Computed values

Crystal & Space group & Case & Theory & Remark & Result & experiment \\
\hline
IGZO (InGaZnO4) & R3m & Ir substituting for In, 1 of 7 replaced & r²SCAN+D3(BJ)-ATM & doubtful: it includes the strain energy of another functional's geometry & energy of substitution 3.2 eV & - \\
Sc2Pt5Zn & Pbam & - & MACE-MPA-0 (machine-learned potential) & without LO-TO splitting & highest Γ-point phonon frequency 245 1/cm & - \\
BaTeSe2(001) slab & C2/c & 10.8 Å thick layer & MGGAC & - & electron affinity (EA) 4.1 eV & - \\
Zr3Ti3CoSe2 & P-62m & Cl substituting for Se, 8.33% Cl-doped & r2SCAN & - & mean density of states in a window of roughly ±0.4 eV centred on E_F 0.730 states/eV per atom & - \\
LiInSi2O6(001) slab & C2/c & 7.6 Å thick layer & PBEsol & doubtful: the cell's symmetry or starting geometry may have kept it from a lower structure & surface energy 1.4 J/m^2 & - \\
beta-dichromium nitride(10-10) slab & P-31m & 16.3 Å thick layer & PBEsol & - & work function 4.4 eV & Cr2N (P-31m): work function 3.45 eV (film, ion-plasma coating, glow-discharge cleaned, contact potential difference) \\
VPdS2 & P-6m2 & (11-20) surface, 7.7 Å film & HSEsol & - & calculated band gap 0.0 eV & - \\
magnesium selenate (MgSeO4) & I-4 & - & HSE06 & - & calculated maximum gap around the Fermi energy 6.330 eV; calculated HOMO-LUMO energy gap ΔE_HL 6.330 eV & - \\
Cs2SnBr4I2 & I4/mmm & (100) surface, 15.9 Å film & HSE06 & - & calculated band gap 2.1 eV & Cs2SnBr4I2 (alloy, Fm-3m): band gap 1.63 eV (film, from diffuse reflectance spectra) \\
LaSc2Al3 & P4/mmm & (110) surface, 4.9 Å film & r2SCAN & - & surface energy 1.1 J/m^2 & - \\
CaNi3Si2 & P6/mmm & Sr substituting for Ca, 1 of 6 replaced & rMS-RPBEl & - & mean density of states in a window of roughly ±0.4 eV centred on E_F 0.535 states/eV per atom & - \\
TiMoS3Se & R3m & neutral O interstitial, 24-atom cell & TM & - & mean density of states in a window of roughly ±0.4 eV centred on E_F 0.197 states/eV per atom & - \\
LaNiGe & P4/nmm & - & BLYP & doubtful: it includes the strain energy of another functional's geometry & formation energy per atom -0.6 eV per atom & - \\
CoPdNi2(11-20) slab & R3m & 7.7 Å thick layer & PBEsol & - & work function 4.7 eV & - \\
SbSe2 & P-3m1 & - & rev-vdW-DF2 & - & mean density of states in a window of roughly ±0.2 eV centred on E_F 0.607 states/eV per atom; mean Fermi velocity ⟨v_F⟩ 5.338 10⁵ m/s & - \\
K3LaBr6 & R-3 & (11-20) surface, 4.1 Å film & r2SCAN & - & surface energy 0.3 J/m^2 & - \\